Calculated properties

As measured, TaSe2 (P63/mmc) has a work function of 5.5 eV (film, 4 layers, in-situ ultraviolet photoemission). At the HSEsol level, a nanosheet of TaSe2 (tantalum selenide) in R-3m, #166 (1 layer) shows a WF of 4.77 eV.
At the MS-B86bl level, a (110)-oriented film of BaGa2Al4 intermetallic (about 9 Å thick (on the ordered crystal's own axes), with Si for the outermost Ga) shows a WF of 3.81 eV.
At the HISS level, the (0001) facet of Ni3AuBi8 intermetallic in R-3, #148 (7.5 Å film) (remark: doubtful: the cells may differ in a second way, such as a distortion that only some of them made, so their differences needn't come from the stated change) shows a WF of 4.36 eV.
At the DFT (r2SCAN) level, the (110) facet of VRuCoGa intermetallic in P4mm, #99 (6.3 Å film) (remark: doubtful) shows a WF of 4.79 eV.
At the hybrid DFT (HSE06) level, the (10-10) facet of YScPt intermetallic in P-62m, #189 (18.3 Å film) shows a WF of 2.79 eV.
At the HSE03 level, the (010) facet of Nb11Mo intermetallic in Cmmm, #65 (20.8 Å film) shows a WF of 4.63 eV.
At the DFT (r2SCAN) level, a (010) film of ScAsTe (about 8 Å thick (on the ordered crystal's own axes), with Sb for the outermost As) shows a WF of 4.74 eV.
According to r2SCAN+SOC, the (10-10) facet of Cs2BiF6 (cesium bismuth fluoride) in P-3m1, #164 (5.6 Å film) has a WF of 4.89 eV.
At the DFT (r2SCAN) level, a (0001)-oriented film of Mg4IrCu2 intermetallic (about 14 Å thick (on the ordered crystal's own axes)) shows a WF of 3.39 eV.
At the hybrid DFT (HSE06) level, the (110) surface of Sc5Sb4S in I4/mmm (11.4 Å film) shows a WF of 3.92 eV.
At the HISS+SOC level, the (100) facet of BaAu2InBi intermetallic in I-4m2, #119 (4.7 Å film) shows a WF of 3.49 eV.
According to hybrid DFT (HSE06), the (10-10) facet of La3Rh2PtSn3 intermetallic in P-62m, #189 (19.4 Å film) has a WF of 2.69 eV.
At the r2SCAN+SOC level, the (100) facet of V4WRu intermetallic in Cmmm, #65 (4.2 Å film) shows a WF of 4.64 eV.
According to DFT (r2SCAN), the (010) surface of RhPtGe2 in Pmn21 (5.5 Å film) has a WF of 4.83 eV.
At the HISS level, a (10-10)-oriented film of Nb2IrAl3 intermetallic (about 9 Å thick (on the ordered crystal's own axes)) shows a WF of 3.95 eV.
According to rev-vdW-DF2, a sheet of MnS2 in P63mc (4 layers) has a WF of 5.94 eV.
According to hybrid DFT (HSE06), the (110) facet of NbRu5Al4 intermetallic in P4/mmm, #123 (4.3 Å film) has a WF of 4.65 eV.
At the hybrid DFT (HSE06) level, a (001)-oriented film of Ti5WRu6 intermetallic (about 13 Å thick ({110} on the underlying cubic axes), with Ir for the outermost Ru) (remark: doubtful: this k-mesh is coarse for a metal) shows a WF of 4.63 eV.
At the hybrid DFT (HSE06) level, the (100) facet of Au4CuGa intermetallic in Cmmm, #65 (8.3 Å film) shows a WF of 4.75 eV.
According to DFT (PBEsol), the (110) facet of Mn3Au4 intermetallic in I4/mmm, #139 (4.7 Å film) (remark: not the ground state) has a WF of 4.70 eV.
At the DFT (PBEsol) level, YRh2B2C (100) in I4/mmm, #139 (3.7 Å film) shows a WF of 4.26 eV.
At the DFT (LDA) level, the (110) facet of Pt2Pd intermetallic in I4/mmm, #139 (3.9 Å film) shows a WF of 5.92 eV.
According to optB88-vdW, FeSi-type PdAl (110) (6.9 Å film) has a WF of 4.59 eV.
At the DFT (PBEsol) level, the (100) facet of Nb3N (niobium nitride) in Pnma, #62 (8.2 Å film) shows a WF of 3.73 eV.